Simulation summary

crystal, space group, case, experiment, functional, remark, V/N [Å^3/atom]
Fe2Si, P-3m1, -1% biaxial strain in the (0001) plane, -, LDA, -, 10.0
CdPb5Te6, P-3m1, at p = 2 GPa, -, PBEsol, -, 31.0
beta-Sn, I41/amd, -, volume 27.05 Å³/atom (diffraction), MS0, -, 26.9
Zr4Mg5, I4/mmm, -1% (110) biaxial strain, -, MACE-MPA-0 (machine-learned potential), -, 22.5
CrMo8, I4/mmm, +1% (001) biaxial strain, -, PET-OMAD-S (machine-learned potential), -, 15.1
CdZrMg, P4/nmm, -, -, PET-MAD-S 1.6 (machine-learned potential), doubtful: it relaxed to a cell whose proportions differ from the given one's by over 8%, 21.8
ZnCdMnNbO6, P1, spins alternating (100) planes, -, PBEsol, -, 11.2
silica, Cc, -, volume 14.74 Å³/atom (diffraction), HSE06, -, 15.7
TiPtSi, P-62m, -, -, r2SCAN, -, 14.8
Cd4Mg3S2Se5, R3m, -1.2% biaxial strain in the (11-20) plane, -, SevenNet-l3i5+D3(BJ) (machine-learned potential), -, 20.6
potassium cyanide, Cc, at p = 1 GPa, -, PET-MAD-S 1.6+D3(BJ) (machine-learned potential), doubtful: it relaxed to a cell whose proportions differ from the given one's by over 8%, 20.8
BaSr3Au4Sn4, C2/m, -, -, LDA, doubtful: it relaxed to a cell whose proportions differ from the given one's by over 8%, 26.2